Computed values

When monoclinic TiGeSi (space group C2/c) is calculated with SevenNet-0 (machine-learned potential), the ΔE_f is -0.51 eV/atom.
When GaScAl2O6 (space group P21/c) is calculated with r²SCAN, the ΔE_f is -2.94 eV/atom.
We ran LDA on orthorhombic Sn2SiGeO8 (space group Immm) and found that its ΔE_f is -2.21 eV/atom.
When orthorhombic AuSn2Sb2 (space group Aea2) is calculated with r²SCAN (remark: doubtful: it includes the strain energy of another functional's geometry), the ΔE_f is 0.11 eV/atom.
We ran PBE on orthorhombic tridymite (SiO2) (space group C2221) and found that its ΔE_f is -2.81 eV/atom. Measurements on SiO2 (alpha quartz, P3121) find a formation enthalpy of -910.94 kJ/mol.
We ran r²SCAN on tetragonal EuRh2As2 (space group I4/mmm) (remark: doubtful: it includes the strain energy of another functional's geometry) and found that its ΔE_f is -0.91 eV/atom.
We ran PBEsol on RuNiGeSi (space group P21) and found that its ΔE_f is -0.50 eV/atom.
When rhombohedral Na2Ba6BiSbO12 (space group R-3) is calculated with PBE+D3 (remark: doubtful: it includes the strain energy of another functional's geometry), the ΔE_f is -2.21 eV/atom.
When MnP-type NiSi (space group Pnma) is calculated with vdW-DF-cx (remark: doubtful: it includes the strain energy of another functional's geometry), the ΔE_f is -0.54 eV/atom. Measurements on it find a formation enthalpy of -85.3 kJ/mol (298 K).
When cubic NbCd3 (space group Pm-3m) is calculated with BLYP (remark: doubtful: it includes the strain energy of another functional's geometry), the ΔE_f is 0.20 eV/atom.
We ran PET-OMat-S (machine-learned potential) on tetragonal Co2NiSi6 (space group I4/mmm) and found that its ΔE_f is -0.44 eV/atom.
We ran SevenNet-l3i5 (machine-learned potential) on rhombohedral InAlO3 (space group R32) and found that its ΔE_f is -2.20 eV/atom.
When monoclinic Ge2Sn3SiN8 (space group Pm) is calculated with PET-OMat-S+D3(BJ) (machine-learned potential), the ΔE_f is -0.13 eV/atom.
We ran SevenNet-l3i5 (machine-learned potential) on NaAgF2 (space group Pm) and found that its ΔE_f is -1.89 eV/atom.
When monoclinic IrCoGeSi (space group P21) is calculated with PBEsol (remark: doubtful: it includes the strain energy of another functional's geometry), the ΔE_f is -0.36 eV/atom.
When monoclinic PdTaNbS6 (space group Cm) is calculated with PBE+D3(BJ), the ΔE_f is -0.94 eV/atom.
We ran PET-MAD-S 1.6 (machine-learned potential) on SnGeSTe (space group R3m) (remark: doubtful: it relaxed to a cell whose proportions differ from the given one's by over 8%) and found that its ΔE_f is -0.22 eV/atom.
When tetragonal SiGeC2 (space group P4/mmm) is calculated with PBEsol (remark: doubtful: it includes the strain energy of another functional's geometry), the ΔE_f is 0.85 eV/atom.
When YInScAlN4 (space group Cm) is calculated with PBE, the ΔE_f is -0.98 eV/atom.
We ran r²SCAN+D3(BJ) on beta-PbO (space group Pbcm) and found that its ΔE_f is -1.29 eV/atom. As measured, PbO (Pbcm) has a formation enthalpy of -218.1 kJ/mol (massicot, 298.15 K).
We ran r²SCAN+D3(BJ) on rock-salt CdO (remark: doubtful: it includes the strain energy of another functional's geometry) and found that its ΔE_f is -1.29 eV/atom. Experimentally, it has a formation enthalpy of -258.4 kJ/mol (298 K, Kubaschewski thermochemical tables).
When a two-dimensional crystal of monoclinic Mo3S4Se2 (space group Cm) (1 ML) is calculated with MACE-MPA-0+D3(BJ) (machine-learned potential), the ΔE_f is -0.79 eV/atom.
When a two-dimensional crystal of rhombohedral GeCr2SiTe6 (space group R3) (1 ML) is calculated with r²SCAN (remark: doubtful: it includes the strain energy of another functional's geometry), the ΔE_f is -0.31 eV/atom.
When cubic Ca2ZrTiO6 (space group Fm-3m) is calculated with PBEsol, the ΔE_f is -3.22 eV/atom.
When orthorhombic SnGeO4 (space group Pmn21) is calculated with PBE, the ΔE_f is -1.58 eV/atom.
We ran PBE on fluorite-type PtAl2 (space group Fm-3m) and found that its ΔE_f is -0.89 eV/atom. In experiments on it, the formation enthalpy is -252 kJ/mol (quoted from the de Boer and Pretorius compilations).
When orthorhombic RhGe (space group Pnma) is calculated with r²SCAN (remark: doubtful: it includes the strain energy of another functional's geometry), the ΔE_f is -0.56 eV/atom. In experiments on it, the formation enthalpy is -0.59 eV per atom (by direct synthesis calorimetry).
We ran r²SCAN+rVV10 on a two-dimensional crystal of rhombohedral SnBiSbTe4 (space group R3m) (1 ML) (remark: doubtful: it includes the strain energy of another functional's geometry) and found that its ΔE_f is -0.18 eV/atom.
We ran r²SCAN+D3(BJ) on rhombohedral InSbSTe2 (space group R3m) and found that its ΔE_f is -0.34 eV/atom.
When a sheet of GeSb2SeTe3 (space group R3m) (1 layer) is calculated with LDA, the ΔE_f is -0.11 eV/atom.
We ran TPSS on MoWS6 (space group P4cc) (remark: doubtful: it includes the strain energy of another functional's geometry) and found that its ΔE_f is -0.26 eV/atom.
When BiSbP2O8 (space group Pm) is calculated with r²SCAN+D4, the ΔE_f is -2.09 eV/atom.